First-principles data

[r2SCAN] Ca3ZnO4 in Cmmm: calculated minimum direct band gap = 3.697 eV
[CAM-B3LYP] In2Al3PAs4 in I-4m2, at 6 GPa: calculated minimum direct band gap = 4.642 eV
[HSE06] zinc germanate in Imma: calculated minimum direct band gap = 3.100 eV; vs lab value: Zn2GeO4 (willemite, R-3): band gap = 4.6 eV
[MS2] GaAlPSb in Pmm2, +1% biaxial strain in the (010) plane: calculated minimum direct band gap = 0.587 eV
[HSE06+D3(BJ)] Ga2Se2S in Cm, -1.5% biaxial strain in the (100) plane: calculated minimum direct band gap = 2.108 eV, energy difference ΔE with respect to the unstrained lattice = 4.867 meV/atom, average of the two in-plane principal stresses (tension taken as positive) = -2.514 GPa
[HSEsol] BaCaMgTe3 in Cmcm, -1.5% biaxial strain in the (100) plane: calculated minimum direct band gap = 2.209 eV
[HSE06] MgTiN2 in I41/amd: calculated minimum direct band gap = 0.756 eV
[r2SCAN] silver aluminum disulfide in C2/c: calculated minimum direct band gap = 2.784 eV; vs lab value: AgAlS2 (I-42d): band gap = 3.13 eV (single crystal, room-temperature gap)
[HSE06] CsTl2I3 in P-3m1: calculated minimum direct band gap = 3.459 eV
[WC] NaLiAu2F8 in C2/m: calculated minimum direct band gap = 1.828 eV
[HSE06] Zr2TiS5Se in Cm: calculated minimum direct band gap = 1.277 eV
[DD-RSH-CAM] ZnSnP2 in P-4m2, at 8 GPa: calculated minimum direct band gap = 1.661 eV; vs lab value: ZnSnP2 (I-42d) at ambient pressure: band gap = 1.66 eV (298 K, direct)
[HSE06] InGaBP3 in P3m1: calculated minimum direct band gap = 0.906 eV
[PBEsol+D3(BJ)] Sr2AgP in R-3m: calculated minimum direct band gap = 0.464 eV
[HSEsol] rutile-type ZrO2 in P42/mnm, at 4 GPa: calculated minimum direct band gap = 5.297 eV; vs lab value: ZrO2 (monoclinic, P21/c) at ambient pressure: smallest direct gap = 5.3 eV (electron energy loss spectroscopy)
[rev-vdW-DF2] AuPS2 in Pm, +2% biaxial strain in the (100) plane: calculated minimum direct band gap = 0.520 eV
[DD-r2SCANH] Cu2Ga2SeTe3 in C2, -3.6% biaxial strain in the (001) plane: calculated minimum direct band gap = 1.279 eV
[DSH] Li2AlIrO4 in P2/m, -2% biaxial strain in the (100) plane: calculated minimum direct band gap = 5.287 eV
[HSE06] Mg3VO4 in P2/c, -3.6% biaxial strain in the (100) plane, other dimensions held: calculated minimum direct band gap = 3.928 eV, largest single-site spin moment (m_max) = 2.270 μ_B, average of the two in-plane principal stresses (tension taken as positive) = -17.80 GPa
[vdW-DF-cx] Mg2HfO4 in Fd-3m, at 4 GPa: calculated minimum direct band gap = 4.850 eV
[r2SCAN+D3(BJ)] strontium dialuminate in C2/c, -1% biaxial strain in the (001) plane: calculated minimum direct band gap = 4.580 eV; vs lab value: SrAl4O7 (C2/c): optical gap = 5.11 eV (powder, doped with 15% Dy3+, combustion synthesis, UV absorption)
[HSE06+D3(BJ)] Bi3SbSe2Te4 in R3m, -0.75% uniaxial strain along [1-100]: calculated minimum direct band gap = 0.650 eV, energy difference ΔE with respect to the unstrained lattice = 0.318 meV/atom, uniaxial stress (tension positive) = -0.450 GPa
[DD-RSH-CAM] cubic aluminum arsenide, -0.75% biaxial strain in the (001) plane: calculated minimum direct band gap = 2.901 eV; vs lab value: unstrained AlAs (zincblende, F-43m): smallest direct gap = 3.14 eV (300 K, transmission)
[HSE06] Al6GaP3As4 in R3m: calculated minimum direct band gap = 2.495 eV, mh* (harmonic average over directions) = 0.304 m0